First-principles data

compound	space group	case	experiment	functional	remark	result
SiO2 film on the Si(110) substrate	-	Si atom (bonded to 3 O at 1.61 to 1.64 Å and 1 Si at 2.38 Å; 1.1 Å from the defect's centre; 4.1 Å into the amorphous SiO2 from the interface) at an O vacancy (charge 0; 4.7 Å into the amorphous SiO2 from the interface) in a stack	-	DFT-HSE06	one small model of the interface	ground-state intrinsic atomic orbital charge q_IAO of Si 1.40 e
bulk solid InF3	R-3c	etch reaction InF3(s) + 2 Hhfac(g) → InF(hfac)2(g) + 2 HF(g)	-	rev-vdW-DF2//r²SCAN+rVV10	only r2SCAN+rVV10 has a lab check's verdict	energy change of the overall reaction per etched atom 1.89 eV
a-InGaZnO4 (cooling rate 3 K/ps)	-	O atom (bonded to 1 In, 1 Ga and 2 Zn at 1.93 to 2.26 Å), defect-free, quenched sample 2	-	HSE06 on r²SCAN geometries	such values missed their lab check; a learned potential made the glass	¹⁷O NMR quadrupolar coupling parameter C_Q 1.79 MHz
Mo(CH2CHCH2)Cp(CO) adsorbed on Mo(111)	-	-	-	rev-vdW-DF2	-	net Bader charge of the adsorbate -1.91 e; adsorption-induced work function change at a coverage of one adsorbate per 1.55 nm² -0.43 eV; highest harmonic wavenumber of the adsorbate 3170 cm-1
one W atom on free-standing pristine monolayer 1H-MoTe2	-	where it lands, in a periodic sheet of 63 atoms	-	HSE06+rVV10 on r²SCAN+rVV10 geometries	-	HOMO energy relative to the vacuum level on the atom's side -4.74 eV; LUMO energy referenced to vacuum at the atom-bearing face -3.88 eV
Si40C44H60 model of a-SiC:H at 42 at% H	-	reaction Si-CH3 + NH3 → Si-NH2 + CH4 of one molecule with one Si-CH3 bond, at one 1.88 Å bond picked as typical, with the attacked Si bonded to 4 C, and the leaving C to 3 H and 1 Si at angles of 106°, 108° and 120° to the bond	-	r²SCAN on r²SCAN+rVV10 geometries	the same calculation in r2SCAN+rVV10 missed its lab check on reaction energies; the glass is a bond-switching model	reaction energy (relative to the gas-phase molecule and pristine glass, by-product in the gas phase, negative if exothermic) -0.79 eV
NiGa	Pm-3m	shear displacement of 1/2[1-11] across the (110) slip plane	-	RPBE on r²SCAN geometries	not checked against measurements; the energy rises all the way to the end	γus (normal relaxation only) 422 mJ/m²
Ga-Zn-O in the amorphous phase (Ga:Zn at. ratio 1:2)	-	Ga atom (bonded to 4 O; 3.47 Å from the defect) at an O vacancy (charge 0; the missing O was bonded to 2 Ga and 1 Zn; nearest metals Ga at 1.6 Å, Ga at 1.6 Å, Zn at 2.9 Å, Zn at 3.4 Å and Zn at 3.4 Å)	-	HSE06 on r²SCAN geometries	such values missed their lab check; a learned potential made the glass; includes a lasting rearrangement of the glass	⁷¹Ga C_Q 20.1 MHz
gaseous TaF5(thf)	-	name: pentafluoro(tetrahydrofuran)tantalum	-	B2GP-PLYP-D3(BJ)//ωB97X-D3(BJ)	not checked against measurements	ionisation energy (vertical) 11.50 eV; adiabatic ionisation energy (cation relaxes to weakly associated fragments) 10.38 eV; adiabatic electron affinity 0.27 eV; vertical detachment energy of the anion 1.17 eV
CO⁺ + IrH + 2e⁻ fragmentation channel of gas-phase IrH(CO) under electron impact	-	-	-	PBE0-D3(BJ)//ωB97X-D3(BJ)	not checked against measurements; includes a large, rough spin-orbit shift	thermodynamic threshold (T = 0 K) 16.52 eV
C	Fd-3m	defect pair of a substitutional nitrogen dopant and a substitutional nitrogen dopant, in its lowest form at each charge	-	DD-r²SCAN	-	Ω_rel at q = 0 1.3 Å3; formation energy sensitivity to equibiaxial tensile strain in the (001) plane for the defect with charge 0, ∂E_form/∂ε -70 meV/%; strain derivative of the defect formation energy for uniaxial stress along [110] (tensile strain positive), charge state 0, minimum over defect orientations -160 meV/%; highest slope of formation energy vs. tensile strain among defect orientations, uniaxial stress along [110], charge 0 91 meV/%
H-precovered Si0.5Ge0.5(001)-(2×1), reaction site excepted, under −2.0% epitaxial strain to match Si	-	reaction Si2H6(g) → SiH3* + SiH3* (dissociative adsorption; SiH3 goes to the Si atom and SiH3 to the Ge atom) at the two atoms of one dimer (bare Si and bare Ge), 2.36 nm² cell	-	rev-vdW-DF2//r²SCAN+rVV10	not checked against measurements; one random arrangement of the alloy	E_ads of the unreacted molecule (negative = bound) -0.51 eV; ΔE_rxn from the separated reactants to the product -2.05 eV
HCHO on Si-terminated Mo3Si(110)	-	-	-	rev-vdW-DF2	this method missed its lab check on binding energies	Gibbs free energy change on adsorption (harmonic) at 200 °C and 10 Pa -0.01 eV; Gibbs free energy change on adsorption (harmonic) at 300 °C and 10 Pa 0.25 eV; Gibbs free energy change on adsorption (harmonic) at 400 °C and 10 Pa 0.50 eV
amorphous Ga-Zn oxide (Ga:Zn = 5:1)	-	O atom (bonded to 3 Ga; 3.82 Å from the defect) at interstitial H (charge -1; as H on metal; nearest metals Ga at 1.5 Å, Ga at 1.8 Å, Ga at 3.0 Å, Ga at 3.1 Å and Ga at 3.2 Å)	-	DFT-r2SCAN	such values missed their lab check; a learned potential made the glass; usually not the lowest form at this charge	¹⁷O NMR quadrupolar coupling parameter C_Q 4.43 MHz; η (EFG) 0.29
V2AlC	P63/mmc	-	formation enthalpy = -188.3 kJ/mol, or -0.4879 eV/atom (298 K, from measured equilibrium temperature)	RPBE on rescaled r²SCAN geometries	-	E_f -0.55 eV/atom
dissociative electron attachment to gas-phase CF3COF yielding F⁻ and CF2CFO	-	parent molecule: trifluoroacetyl fluoride	-	ωB97M-V//ωB97X-D3(BJ)	not checked against measurements	thermodynamic threshold (T = 0 K) 1.59 eV